Pb2Hg2ZnTe5 (space group I-4m2)
functional: DFT-HSE06
computed Eg: 0.99 eV

Ga4SbBi3 (space group R3m), under +2.25% shear between [1-100] and [0001]
functional: DFT-r2SCAN
average nearest-neighbor distance: 2.707 Å

Ga4NP2As (space group P3m1)
functional: DFT-HSE06
remark: doubtful: it includes the strain energy of another functional's geometry
formation energy: -0.28 eV/atom

SnBe2SiPAs3 (space group P1)
functional: DFT-r2SCAN
CBM effective mass: 0.30 m_e

Al5PAs3Sb (space group C222), ordering with C2 symmetry, 40% of pairs unlike
functional: PBEsol+D3(BJ)
formation energy: -0.30 eV/atom

GaPdSc (space group P6_3/mmc)
functional: DFT-r2SCAN
average DOS within approximately ±0.2 eV of the Fermi level: 0.414 states/eV per atom
GH: 50.84 GPa
Young's modulus (Voigt–Reuss–Hill average): 133.1 GPa
relative energy vs. the Pnma polymorph: 8.64 meV per atom
Poisson's ratio (Voigt–Reuss–Hill average): 0.309
longitudinal sound speed in the polycrystalline material: 5.076 km s⁻¹

SnIrTe (space group P2_1/c)
functional: DFT-r2SCAN
volume per atom: 22.8 A^3/atom

C2H4N4 (space group P21/c), at 0.5 GPa
functional: evGW0@PBEsol
computed Eg: 7.82 eV

MgLi2GeTe4 (space group I-4)
functional: DFT-PBEsol
remark: doubtful
CBM effective mass: 0.61 m_e

ZrVCrN3 (space group P3m1)
functional: DFT-PBEsol
volume per atom: 9.5 A^3/atom

Zr2Ti2Si3 (space group C2/m)
functional: PET-OMat-S (machine-learned potential)
formation energy: -0.63 eV/atom

PdNiCo10Mn8 (space group I4/mmm), at a pressure of 5 GPa
functional: DFT-PBEsol
cell parameter a: 3.923 Å
length of lattice vector c: 28.34 Å
density ρ: 9.090 g cm⁻³
average nearest-neighbor distance: 2.395 Å
min. Co–1NN distance: 2.347 Å
longest Co–X distance (X = first-shell neighbor): 2.798 Å

Ni5Nb2Ta2 (space group Immm), at the lattice parameters of Ta2Nb2Ir5
functional: SCAN+rVV10
computed Eg: 0.00 eV

PtBaO3 (space group P6_3/mmc), at the lattice parameters of BaNiO3
functional: vdW-DF3-opt2
remark: doubtful: the gap is so narrow that the bands may be crossed or inverted
computed minimum direct energy gap: 0.128 eV

AgCdSbS4 (space group P1)
functional: DFT-r2SCAN
volume per atom: 26.1 A^3/atom

AlCuTi2 (space group P2_1/m), -1.2% [100] uniaxial strain
functional: vdW-DF
computed Eg: 0.00 eV

VNbHf2O8F2 (space group Cm), at a pressure of 4 GPa
functional: HSE06+BSE
electron–hole binding energy of the lowest direct excitonic state: 1.651 eV
n(589 nm) with excitonic effects: 2.073

C4H7BrINS2 (space group Cc), at a pressure of 3 GPa
functional: rVV10
computed minimum direct energy gap: 2.188 eV

Cd4SeTeS2 (space group Amm2), biaxial ε∥ = -1.6%, (100) plane
functional: DFT-r2SCAN
strain energy Es: 3.947 meV per atom
average in-plane stress (σxx + σyy)/2 (tensile > 0): -1.247 GPa

Pt4AgPdSi2 (space group Cm)
functional: DFT-HSE06
volume per atom: 15.0 A^3/atom

CsSrSb (space group P63/mmc)
functional: MACE-MPA-0 (machine-learned potential)
C44: 20.74 GPa
Poisson's ratio (Voigt–Reuss–Hill average): 0.232
longitudinal sound speed in the polycrystalline material: 3.094 km s⁻¹
S-wave velocity of the polycrystalline material: 1.827 km s⁻¹
elastic-constant Debye temperature TD: 177.6 K

Ag2Mg2Sr3As4 (space group P-3m1)
functional: DFT-r2SCAN
cell parameter a: 4.489 Å
length of lattice vector c: 15.81 Å
density ρ: 4.978 g cm⁻³
average nearest-neighbor distance: 2.815 Å

C (space group C2/m), -0.5% [100] uniaxial strain
functional: SCC-DFTB (tight binding)
CBM effective mass: 0.85 m_e
expt.: unstrained C (diamond, Fd-3m): electron mass 0.386 m_e (single crystal, conductivity, time-resolved cyclotron resonance)

MgCo2AsP (space group Fmm2), Fmm2 order
functional: DFT-HSE06
average DOS within approximately ±0.4 eV of the Fermi level: 0.280 states/eV per atom
spin polarisation of the electronic states near the Fermi level: 12.96 %
maximum local spin moment: 0.861 μB

AgCu7 (space group P-6m2), biaxial ε∥ = +0.75%, (10-10) plane
functional: TASK
computed Eg: 0.00 eV

Co2B (space group P6_3/mmc), at the lattice parameters of Pt2B
functional: DFT (LDA)
average DOS within approximately ±0.2 eV of the Fermi level: 1.226 states/eV per atom
spin polarisation of the electronic states near the Fermi level: -62.05 %
maximum local spin moment: 1.145 μB
expt.: unstrained Co2B (tetragonal CuAl2-type, I4/mcm): ordered moment 0.8 μB (for Co)

C2H6Zn (space group P21/c)
functional: G0W0+BSE
electron–hole binding energy of the lowest direct excitonic state: 1.458 eV
energy of the lowest optically active exciton: 5.860 eV
n(589 nm) with excitonic effects: 1.742

PtFe3Zr8 (space group C222), under +1.2% shear between [001] and [010]
functional: MACE-MPA-0 (machine-learned potential)
strain energy Es: 0.187 meV per atom
shear stress: 0.260 GPa

SnCu6TeS8 (space group F-43m)
functional: MACE-MPA-0 (machine-learned potential)
formation energy: -0.09 eV/atom

Al6Rh3Ni2Co (space group Pm)
functional: DFT-PBEsol
average DOS within approximately ±0.4 eV of the Fermi level: 0.436 states/eV per atom
spin polarisation of the electronic states near the Fermi level: 1.57 %
maximum local spin moment: 0.154 μB

MgHg2Te3 (space group Cc)
functional: SevenNet-0 (machine-learned potential)
K0: 34 GPa

Hg7S5SeTe (space group R3m)
functional: PET-OMat-S (machine-learned potential)
volume per atom: 28.8 A^3/atom